Cu<sub>4</sub>ZrS<sub>4</sub> in I-42m by r2SCAN+D3(BJ) -> harmonic mean of the directional hole effective masses 2.461 m₀
Li2MgZnH6 in R3 by HSE06 -> conduction-band effective mass 0.40 m₀
Tl2ZrF6 in P-3m1 by SOGGA -> wavenumber of the lowest-lying optical phonon at the Brillouin zone centre (negative if imaginary) 16.81 cm^-1, relative permittivity ε<sub>r</sub> (electronic contribution, averaged over directions) 3.121, static refractive index n(0) averaged over directions 1.767, Δn (n<sub>e</sub> − n<sub>o</sub>) -0.042
YAl3O6 in R3 by r2SCAN+D3(BJ) -> low-frequency dielectric constant 13.2
InAl5 in P4/mmm by PET-OMAD-S (machine-learned potential) -> atomic volume 17.8 Å^3/atom
BaAu<sub>2</sub>Sn<sub>2</sub> in I4/mmm, lattice parameters set to BaAu<sub>2</sub>Ga<sub>2</sub> values by r2SCAN (remark: without LO-TO splitting) -> highest-frequency Γ mode without LO–TO splitting 181 cm^-1
GaAlS<sub>2</sub>Se in Cm, (100) biaxial strain, ε = +1% by LDA -> wavenumber of the lowest-lying optical phonon at the Brillouin zone centre (negative if imaginary) 88.21 cm^-1
hafnon (HfSiO<sub>4</sub>), (110) biaxial strain, ε = -1% by HSE06 (remark: without LO-TO splitting) -> highest-frequency Γ mode without LO–TO splitting 1045 cm^-1 [experiment: unstrained HfSiO4 (I41/amd): highest zone-centre phonon = 1018 cm⁻¹ (Raman spectroscopy)]
FeCo<sub>4</sub>Pd in P2/m by N12 -> E<sub>form</sub> 0.07 eV atom⁻¹
ordered Ge<sub>0.5</sub>Si<sub>2</sub>Sn<sub>0.5</sub>C<sub>2</sub> in I-4 by PET-OMat-S+D3(BJ) (machine-learned potential) (remark: without LO-TO splitting) -> highest-frequency Γ mode without LO–TO splitting 761 cm^-1
AgMgRhH6 in F-43m by AM05 -> E<sub>form</sub> -0.12 eV atom⁻¹
Zn<sub>2</sub>CoSn in P6<sub>3</sub>/mmc by MACE-MPA-0 (machine-learned potential) -> atomic volume 15.7 Å^3/atom
CaAuO<sub>2</sub> in C2/m by PBEsol -> harmonic mean of the directional hole effective masses 0.600 m₀, shear modulus (VRH average) 39.70 GPa, Young's modulus E in the Hill approximation 105.7 GPa, Poisson's ratio ν<sub>H</sub> in the Hill approximation 0.331, aggregate compressional wave velocity V<sub>P</sub> 4.398 km s⁻¹
RbC<sub>2</sub>N<sub>2</sub>Br in C2/m, (001) biaxial strain, ε<sub>∥</sub> = -2.25%, ε<sub>⊥</sub> = 0 by EV93 -> calculated min. direct gap 5.636 eV
AuBiF<sub>4</sub> in I4<sub>1</sub>/amd by r2SCAN -> calculated band gap E<sub>g</sub> 2.09 eV
Eu<sub>3</sub>Mg<sub>2</sub>Cu<sub>2</sub>P<sub>4</sub> in P-3m1, lattice parameters set to Ba<sub>3</sub>Mg<sub>2</sub>Cu<sub>2</sub>P<sub>4</sub> values by r2SCAN (remark: without LO-TO splitting) -> highest-frequency Γ mode without LO–TO splitting 302 cm^-1
Ba<sub>2</sub>TiFeO<sub>6</sub> in Fm-3m by HSE06 -> calculated band gap E<sub>g</sub> 0.00 eV
Hf<sub>4</sub>NiCu in P4/mmm by r2SCAN -> E<sub>form</sub> -0.22 eV atom⁻¹
BeSiP<sub>2</sub> in I-42d by evGW0@r2SCAN -> calculated min. direct gap 2.005 eV
NiHgF<sub>6</sub> in R-3 by PBEsol (remark: doubtful) -> low-frequency dielectric constant 9.5
delafossite YCuO2 in R-3m, +1% biaxial strain in the (11-20) plane by DD-RSH-CAM+SOC -> calculated band gap E<sub>g</sub> 4.96 eV [experiment: unstrained YCuO2 (phase not stated): optical gap = 3.5 eV]
SiTe2 in I-42d, +0.8% uniaxial strain along [001] by PET-OMat-S (machine-learned potential) -> E<sub>strain</sub> 0.064 meV per atom, uniaxial stress σ (positive in tension) 0.072 GPa
Mg<sub>5</sub>ZnSSe<sub>2</sub>Te<sub>3</sub> in Pm by PBEsol -> E<sub>form</sub> -0.93 eV atom⁻¹
Cu<sub>2</sub>ZnPbSe<sub>4</sub> in I-4, P = 2 GPa by r2SCAN -> atomic volume 23.2 Å^3/atom